Computed values

IrCoZnGa in F-43m; MS-PBEl; computed electronic band gap: 0.00 eV
hexagonal close-packed Ru, +2% uniaxial deformation along [1-100]; HSE06; lowest ω_opt(Γ) (< 0 if imaginary): 210.7 cm^-1
W2TiMoTe8 in P-6m2; rVV10; computed electronic band gap: 0.00 eV
Lu2BiSbO8 in C2; r2SCAN+rVV10; formation enthalpy: -2.44 eV per atom
CdSbP in I212121; r2SCAN; average volume per atom: 26.6 Å³ per atom
TiNi4Au in F-43m; PET-OMat-S (machine-learned potential); K0: 185 GPa
L12 TiRh3, +3% uniaxial deformation along [111]; PET-MAD-S 1.6 (machine-learned potential); average volume per atom: 14.3 Å³ per atom [observed: unstrained TiRh3 (Pm-3m): volume 13.96 Å³/atom (diffraction)]
Zr2Ru3PtSi3 in Amm2; MS-PBEl (remark: doubtful: it includes the strain energy of another functional's geometry); formation enthalpy: -0.79 eV per atom
YTiB4 in Pmmm, 1/1 superlattice; WC; computed electronic band gap: 0.00 eV
FrKBr2 in R-3m; PBEsol; formation enthalpy: -1.82 eV per atom
K2Li2ThO4 in C2/m; PBEsol; computed Eg (direct): 3.069 eV
RbInO2 in R3m; r2SCAN0; computed Eg (direct): 4.863 eV